A sheet of SiSSe was studied in DFT (PBE) (remark: doubtful), where its E$_{vac}$ − E$_{VBM}$ equals 6.00 eV.

A sheet of S$_{2}$W (space group #194) (layer number N = 1) was studied in DFT (PBEsol), where its E$_{vac}$ − E$_{VBM}$ equals 5.73 eV. Measurements on S2W (R3m) find an ionisation energy of 5.74 eV (film, 1 layer).